Computed values

Ta4Ni2B in Fd-3m by PBE -> maximum local spin moment 0.000 μ_B
FeGaF5 in Cmcm by r2SCAN -> maximum local spin moment 3.720 μ_B
CdMnTe2 in Cm by PW91 -> maximum local spin moment 4.087 μ_B
Rb4CoNi3F12 in R-3m by PBE+U -> maximum local spin moment 2.780 μ_B
NiI2 in C2/m, -2.4% uniaxial strain along [100] by rVV10 -> maximum local spin moment 1.247 μ_B, strain energy 3.365 meV per atom, uniaxial stress (+ tensile, − compressive) -1.530 GPa [measured: unstrained NiI2 (C2/m): ordered moment 1.6 μB (for Ni, 4.2 K)]
MnZnTe2 in Cm, +0.75% biaxial strain in the (010) plane by rev-vdW-DF2+U -> maximum local spin moment 4.531 μ_B
Sn2HfRuO6 in P4/mmm, on the lattice of Sn2HfZrO6 by HSE06 -> maximum local spin moment 1.640 μ_B
NaMnO2 in C2/m, on the lattice of NaNiO2 by PBE (remark: doubtful: differences from other cells or methods may come from unequal k-meshes, smearings or other settings) -> maximum local spin moment 3.164 μ_B [measured: unstrained NaMnO2 (C2/m): ordered moment 2.92 μB (for Mn, neutron powder diffraction)]
HfMoSe4 in P-4m2 by PW91 -> maximum local spin moment 1.615 μ_B
MnSbO3 in C2/c, spins alternating (100) planes by PBE -> maximum local spin moment 3.073 μ_B, energy difference ΔE with respect to the ferromagnetically initialised state 45.30 meV per Mn atom
VAs3O9 in Cc by r2SCAN -> maximum local spin moment 1.810 μ_B
CsLiCoF4 in P4/mmm, at 4.5 GPa by HSE03 -> maximum local spin moment 2.570 μ_B
K2CuCl4 in P4/mmm by r2SCAN (remark: not the ground state) -> maximum local spin moment 0.556 μ_B
Ni2Tc2O7 in I41/amd by PBE+U -> maximum local spin moment 1.790 μ_B
LiCo3O6 in C2/m by r2SCAN -> maximum local spin moment 0.585 μ_B
α-FeSO4 in Cmcm, spins ferromagnetic by revPBE -> maximum local spin moment 3.651 μ_B [measured: FeSO4 (CrVO4 type, Cmcm): ordered moment 4.1 μB (for Fe)]
NiBr2, two-dimensional crystal, +2% uniaxial strain in its plane, at right angles to a shortest lattice vector by PBE -> maximum local spin moment 1.417 μ_B, strain energy 1.779 meV per atom, uniaxial stress as force per unit width (positive for tension) 0.844 N/m
NaMnSb in P4/nmm, +1% uniaxial strain along [110] by PBEsol -> maximum local spin moment 3.608 μ_B, strain energy 0.396 meV per atom, uniaxial stress (+ tensile, − compressive) 0.517 GPa [measured: unstrained NaMnSb (PbFCl type, P4/nmm): ordered moment 4.08 μB (for Mn, extrapolated to 0 K)]
Bi2RuFeO6 in C2/m by HSE03 -> maximum local spin moment 4.190 μ_B
BaGe2V2O8 in P-3m1 by PBE+U -> maximum local spin moment 1.870 μ_B
NaCr8O13 in R-3 by r2SCAN -> maximum local spin moment 2.820 μ_B
NaTiNb2O6 in P4/mmm by PBE -> maximum local spin moment 1.665 μ_B
Fe3AsO7 in R3m, spins alternating (0001) planes by HSEsol -> maximum local spin moment 4.146 μ_B
K3Na3NiO4 in P6_3mc by PBE+U -> maximum local spin moment 1.760 μ_B